Computed values

formula, symmetry, case, theory, remark, result, experiment
PbCdSn2Se4, "Cmme, #67", -, PET-MAD-S 1.6 (machine-learned potential), -, volume 26.8 Å³/atom, -
TaNb2TiCo8, "P3m1, #156", -, MACE-MPA-0 (machine-learned potential), -, volume 12.7 Å³/atom, -
ReSTe, "F-43m, #216", "ε_[110] = -3%, uniaxial", r²SCAN, -, density 8.960 g/cm³; mean distance to the nearest neighbour 2.486 Å; shortest distance from Re to its first shell of neighbours 2.327 Å; longest distance from Re to its first shell of neighbours 2.335 Å; mean transverse strain 0.765 %, -
Al3SbO7, "R3m, #160", -, GW (G₀W₀@HSE06), -, calculated band gap 5.02 eV, -
ordered Cd0.2Zn0.8O, "Immm, #71", "+4.5% strain along the [010] axis, no transverse cell relaxation", PBEsol, doubtful: the gap is so narrow that the bands may be crossed or inverted, calculated band gap 0.06 eV, -
Ga4P2AsSb, "P3m1, #156", -, GFN1-xTB (tight binding), -, lowest optical phonon at the zone centre (negative if imaginary) 31.01 cm⁻¹, -
Mg8SeTe7, Pmm2, +1.5% uniaxial strain along [010], SCAN, -, electron effective mass 0.22 m_e, -
HfTi2Cr2N5, "R3m, #160", "+2.4% biaxial strain in (0001), no Poisson relaxation", HSE06, -, "density of states within about 0.2 eV of the Fermi level 0.166 states/eV per atom; spin polarisation near the Fermi level -15.56 %; largest spin moment on one atom 2.639 μB; energy relative to the unstrained cell 22.98 meV/atom; mean in-plane stress, positive in tension 14.93 GPa", -
Ag3Sn2Sb, "P4/mmm, #123", -, r²SCAN, -, density 8.580 g/cm³; mean distance to the nearest neighbour 3.117 Å; lattice constant a 3.188 Å; lattice constant c 13.00 Å; mean distance from the Ag site to its 12 nearest neighbours 3.147 Å, -
NiMn2TiO6, R3, -, PBEsol, -, elastic constant C44 77.99 GPa; largest spin moment on one atom 3.703 μB; Poisson's ratio (Hill average) 0.310; longitudinal speed of sound in a polycrystal 7.446 km/s; transverse speed of sound in a polycrystal 3.905 km/s; elastic Debye temperature 611.3 K, -
GeSiC3, "Imm2, #44", at p = 5 GPa, PBEsol, -, density of states within about 0.2 eV of the Fermi level 0.078 states/eV per atom, -
anti-Ruddlesden–Popper Ca4As2O, -, under biaxial strain of -0.75% in the (100) plane, vdW-DF-cx, -, electron effective mass 0.26 m_e, -
KAgCl3, "C2/c, #15", -, PBEsol, -, elastic Debye temperature 152.7 K, -
Ga5AlN2As4, "P3m1, #156", -, r²SCAN, -, volume 18.8 Å³/atom, -
NaIn3As2S2, "P-4m2, #115", -, PBEsol, -, elastic Debye temperature 207.9 K, -
Nb4CN3, "Cmmm, #65", -, PET-MAD-S 1.6 (machine-learned potential), -, shear modulus (Hill average) 117.9 GPa; Young's modulus (Hill average) 307.3 GPa; Poisson's ratio (Hill average) 0.303; longitudinal speed of sound in a polycrystal 7.210 km/s; transverse speed of sound in a polycrystal 3.829 km/s; elastic Debye temperature 573.0 K, -
Y4CoPtPd, "P2/m, #10", -, r²SCAN, -, elastic Debye temperature 245.1 K, -
Nb2TaVSi4Sb4, "I4mm, #107", -, PBEsol, -, formation energy -0.44 eV/atom, -
Pd2AuGa, "P42/mmc, #131", -, r²SCAN, -, formation energy -0.42 eV/atom, -
yttrium arsenate, "P21/c, #14", -, SevenNet-l3i5 (machine-learned potential), -, volume 11.4 Å³/atom, YAsO4 (I41/amd): volume = 12.40 Å³/atom (diffraction)
TiMo3Se6Te2, "Imm2, #44", at p = 4 GPa, rev-vdW-DF2, -, volume 20.4 Å³/atom, -
PtIn2, "I4/mcm, #140", -, MACE-MPA-0 (machine-learned potential), -, shear modulus (Hill average) 31.85 GPa; Young's modulus (Hill average) 85.16 GPa; elastic constant C11 134.2 GPa; elastic constant C12 75.59 GPa; elastic constant C13 53.45 GPa; elastic constant C33 150.5 GPa, -
RbYbS2, P63/mmc, -, PBEsol, without LO-TO splitting, highest zone-center phonon 289 cm-1, -
Lu3CuO6, "P-1, #2", -, r²SCAN, -, formation energy -3.08 eV/atom, -
Bi8Te3, "R-3m, #166", -, mBEEF, -, formation energy -0.09 eV/atom, -
KO2Cl, Cmcm, -, vdW-DF2, -, shear modulus (Hill average) 9.98 GPa; Young's modulus (Hill average) 26.35 GPa; Poisson's ratio (Hill average) 0.320; longitudinal speed of sound in a polycrystal 3.993 km/s; transverse speed of sound in a polycrystal 2.056 km/s, -
iron disilicide, "I4/mmm, #139", -, r2SCAN+rVV10, -, magnetic moment 0.60 μB/atom, -
Cs2SnIClBr2, "Pm, #6", -, PBEsol, doubtful: the gap is so narrow that the bands may be inverted, hole mass (harmonic mean over directions) 1.834 m_e, -
MgCu2SiSSe3, "P1, #1", "ordering with P1 symmetry, 50% of pairs unlike", PBEsol, -, formation energy -0.56 eV/atom, -
Sr2Pt4Si3, "I-4m2, #119", -, r²SCAN, "doubtful: the k-mesh, or the interpolation on it, may be too coarse", reflectance at 589 nm 48.29 %; refractive index at 589 nm 2.550; extinction coefficient at 589 nm 2.669, -
TiMoCo8Al2, P3m1, -, PBEsol, -, magnetic moment 0.25 μB/atom, -
Al5GaN5As, P1, -2.4% biaxial strain in the (001) plane, PET-MAD-S 1.6 (machine-learned potential), -, volume 11.8 Å³/atom, -